We ran DD-r2SCANH on rhombohedral Na3NdCl6 (space group R3) (remark: 4f levels left out) and found that its E$_{g}$^dir − E$_{g}$ (DD-r2SCANH) is 0.09 eV. We ran r2SCAN on Sr$_{4}$Bi$_{2}$Te (space group I$\bar{4}$2d) and found that its volume is 37.0 Å³/atom. When VN (space group P6$_{3}$/mmc) is calculated with r2SCAN, the elastic shear modulus is 231 GPa and the Young's modulus (Y) is 567 GPa. In the lab, VN (NaCl type, Fm-3m) shows a shear modulus of 142 GPa and a Young's modulus of 357 GPa. When CdGe$_{7}$P$_{2}$ (space group I$\bar{4}$m2) is calculated with r2SCAN+rVV10, the volume is 22.6 Å³/atom. We ran r2SCAN on Bi2Si2O7 (space group P21/c) and found that its crystallographic density D$_{x}$ is 6.22 g/cm^3, its energy relative to competing phases is 48 meV/atom and its cohesion energy is 5.32 eV per atom. We ran r2SCAN on LuYO$_{3}$ (space group P6$_{3}$cm) (temperature: 300) and found that its c-axis lattice thermal conductivity at room temperature from the Boltzmann transport equation with r2SCAN is 5.46 W/m-K. We ran r2SCAN on LiGa3N3H (space group P3m1) (temperature: 300) and found that its LTC in the direction of easiest heat flow at room temperature from the phonon Boltzmann equation at the r2SCAN level is 27.37 W/m-K, its average LTC at room temperature excluding isotope scattering, from r2SCAN Boltzmann transport calculations is 20.52 W/m-K, its four-phonon contribution to the total scattering rate of heat-carrying phonons at room temperature (BTE, r2SCAN) is 11.7 %, its phonon mean-free-path at a normalised accumulated thermal conductivity of 0.5 at room temperature (Peierls–Boltzmann equation, r²SCAN) is 52.2 nm, its lattice thermal conductivity along the a axis at room temperature from the Boltzmann transport equation with r2SCAN is 27.37 W/m-K and its r2SCAN lattice thermal conductivity κ$_{L}$ in the b direction at room temperature from the phonon Boltzmann equation is 27.37 W/m-K. When P2O3 (space group P21/c) is calculated with r2SCAN+rVV10, the crystallographic density D$_{x}$ is 2.61 g/cm^3, the energy relative to competing phases is 165 meV/atom and the cohesion energy is 4.78 eV per atom. As measured, P2O3 (monoclinic, P21/m) has a density of 2.135 g/cm³. As measured, P4O6 (P21/m) has a cohesive energy of 4393.7 kJ/mol (enthalpy of atomisation at 298 K). We ran r2SCAN on the (101) surface of Mg2ZnGa4 (space group I4/mmm) and found that its WF is 4.37 eV. We ran PBEsol, with HSE06's band energies on wurtzite AgI and found that its electron weighted mobility μ$_{w}$ (mobility × DOS mass^(3/2)) is 21 cm²/(V s), its weighted hole mobility μ(m*$_{DOS}$/m$_{e}$)^(3/2) is 28 cm²/(V s), its hole mobility perpendicular to the c axis in a tetragonal, trigonal or hexagonal crystal is 41 cm²/(V s), its electron mobility μ$_{n}$ parallel to c (tetragonal, trigonal or hexagonal symmetry) is 230 cm²/(V s) and its μ$_{amb}$ is 63 cm²/(V s). When Sn2TaSe2 (space group P63/mmc) is calculated with r2SCAN, from the optical spectrum, the Drude plasma frequency is 4.84 eV. We ran r2SCAN on Ca$_{3}$NdO$_{4}$ (space group Pm$\bar{3}$m) and found that its formation energy per atom is -3.09 eV per atom. When the CdGa$_{4}$As$_{2}$Se$_{4}$(010) surface (space group C222) is calculated with r2SCAN+rVV10, the VBM depth below vacuum is 4.99 eV. When ErHg2In (space group Fm-3m) is calculated with LDA, the elastic shear modulus is 24 GPa and the Young's modulus (Y) is 65 GPa. When CuNiO$_{2}$ (space group I4$_{1}$/amd) is calculated with HSEsol, the formation energy per atom is -1.09 eV per atom. When SrPbMnUO$_{6}$ (space group Pc) is calculated with r2SCAN+U, the calculated minimum direct band gap is 0.97 eV and the calculated E$_{g}$ (with SOC) is 0.81 eV. We ran HSE06 on SiS$_{2}$ (space group P4$_{2}$/nmc) and found that its formation energy per atom is -0.66 eV per atom. Experiment gives SiS2 (Ibam) a formation enthalpy of -250.6 kJ/mol (298 K). When Li2YAlS4 (space group I-42m) is calculated with r2SCAN, the crystallographic density D$_{x}$ is 2.86 g/cm^3 and the cohesion energy is 4.51 eV per atom. We ran r2SCAN on KNaScInO$_{4}$ (space group P2$_{1}$/m) and found that its volume is 13.0 Å³/atom. When ScZr$_{2}$Te$_{2}$ (space group I4mm) is calculated with r2SCAN+rVV10, the volume is 26.3 Å³/atom. When rock-salt GeSe (space group Fm-3m) is calculated with HSEsol, the volume is 21.4 Å³/atom. In experiments on GeSe (Pnma), the volume is 22.57 Å³/atom (diffraction). We ran r2SCAN on Tb$_{4}$YN$_{3}$ (space group R$\bar{3}$m) and found that its maximum phonon frequency ω$_{max}$ at the Gamma point (no NAC) is 499 cm-1, its minimum optical vibrational frequency is 28 cm-1 and its frequency of Y vibrating in phase with its periodic images is 65 cm-1. When ZnIn$_{2}$S$_{4}$ (space group P2/m) is calculated with HSE06, the volume is 24.2 Å³/atom. In experiments on ZnIn2S4 (R3m), the volume is 22.65 Å³/atom (diffraction). When Sc2SnSe4 (space group R-3m) is calculated with r2SCAN+rVV10, the incompressibility is 38 GPa. We ran r2SCAN on Hf$_{3}$Si$_{2}$ (space group P4/mbm) and found that its net magnetization is 0.00 Bohr magnetons per atom. We ran ensemble Monte Carlo (on r2SCAN's valleys corrected by HSE06) on BiScO$_{4}$ (space group P2/c) (bands: hse06, direction: fastest, kelvin: 300, field: 300, length: 50) and found that its Monte Carlo electron mobility along the field is 170 cm²/(V s). We ran r2SCAN on the WMoB$_{8}$(20$\bar{2}$1) surface (space group P$\bar{6}$m2) and found that its γ$_{surf}$ is 2.98 J m-2. When PON (space group P41) is calculated with r2SCAN, the formation energy per atom is -1.27 eV per atom. In the lab, PON (alloy, I-42d) shows a formation enthalpy of -371.7 kJ/mol (298 K, high-temperature solution calorimetry in sodium molybdate melt). When K$_{2}$NiP$_{2}$ (space group Cmcm) is calculated with r2SCAN+rVV10, the calculated minimum direct band gap is 0.75 eV. We ran Boltzmann equation in PET-MAD, on a structure that the potential relaxed and DFT didn't on MgSe (space group Fm-3m) (temperature: 300) and found that its κ$_{C}$/(κ$_{P}$ + κ$_{C}$) at room temperature (phonon BTE, ML potential) is 1.07 %, its 4ph share of the total scattering rate of heat-carrying phonons at room temperature (phonon BTE with an ML potential) is 16.6 %, its thermal-conductivity-weighted median phonon mean free path at room temperature from the BTE with a machine-learning interatomic potential is 75.6 nm, its κ$_{ph}$(300 K) along a from Boltzmann transport with a machine-learned force field is 10.34 W/m-K, its b-axis lattice thermal conductivity at room temperature (machine-learned interatomic potential, phonon BTE) is 10.34 W/m-K and its c-axis phonon thermal conductivity κ$_{ph}$ at room temperature (Boltzmann transport equation, MLFF) is 10.34 W/m-K. We ran r2SCAN on K$_{2}$LiVO$_{4}$ (space group P2$_{1}$) and found that its net magnetization is 0.00 Bohr magnetons per atom. We ran G0W0 with spin-orbit coupling on TlTaW$_{2}$Se$_{6}$ (space group P$\bar{6}$2m) and found that its calculated band gap is 0.95 eV.